First-principles data

Compound, Symmetry, System, Method, Remark, Result, expt.
ZnNi4Mn2Ge, "C2/m, #12", +1.2% uniaxial strain along [001], PBEsol, -, distance from manganese to the furthest atom in its first coordination sphere 2.665 angstrom; avg. transverse strain εT -0.448 %, -
CrTiCs6O7, "Pc, #7", -, PBE+U, -, net spin moment 0.13 Bohr magnetons per atom, -
GaIn5Te6, -, atomically thin sheet, HSE06@PBE, -, calculated VBM–CBM gap 1.98 eV, -
W3S4Se2, -, atomically thin sheet, GFN1-xTB (tight binding), -, calculated VBM–CBM gap 2.13 eV, -
CuGe2N3, "Cmc2_1, #36", -2.4% biaxial strain in the (001) plane, PBE, -, calculated VBM–CBM gap 0.00 eV, -
MoHfGaAlO8, "Cm, #8", "+2.4% biaxial strain in the (010) plane, other dimensions held", PBEsol, doubtful, CBM effective mass 2.43 m0, -
MgSnN2, P-6m2, -, PET-OMat-S (machine-learned potential), -, Hill-averaged shear modulus GH 62.64 GPa; Hill-averaged Young's modulus 162.1 GPa; c11 176.6 GPa; c12 120.4 GPa; c13 73.73 GPa; c33 298.1 GPa, -
Ni4Pt3, "C2/m, #12", spins alternating (010) planes, PBE, -, calculated VBM–CBM gap 0.00 eV, -
ReHfBa2O6, "P4/mmm, #123", +2.25% shear strain between [110] and [001], PBEsol, -, N(E) within ~0.2 eV of EF 0.264 states/eV per atom, -
ordered Rb0.5Li0.5TaO3, "Fm-3m, #225", -, MACE-MPA-0+D3(BJ) (machine-learned potential), -, cell volume per atom 12.8 Å3/atom, -
ordered Ga0.5Al0.5N, "P3m1, #156", P3m1 order with 33% unlike pairs, LDA, -, formation energy from the elements -1.19 eV atom⁻¹, -
SnGe4Se5, R3m, -, revPBE, -, hole conductivity effective mass (directional harmonic mean) 0.580 m0, -
wurtzite zinc(II) sulfide, -, -, PBEsol, -, Hill-averaged shear modulus GH 33.69 GPa; Hill-averaged Young's modulus 88.36 GPa; c11 125.3 GPa; c12 59.33 GPa; c13 46.18 GPa, "shear modulus = 33.3 GPa (single crystal), Young's modulus = 87.3 GPa (single crystal), C11 = 122 GPa (single crystal, ultrasonic), C12 = 59 GPa (single crystal, ultrasonic), C13 = 46 GPa (single crystal, ultrasonic)"
ordered GaP0.4As0.6, "I-4m2, #119", +1% uniaxial strain along [100], vdW-DF-C09, -, hole conductivity effective mass (directional harmonic mean) 0.102 m0, -
C15 LaMg2, Fd-3m, -, rSCAN, -, formation energy from the elements -0.15 eV atom⁻¹, -
IrCu2Al3, Fmm2, -, PBEsol, -, cell volume per atom 13.8 Å3/atom, -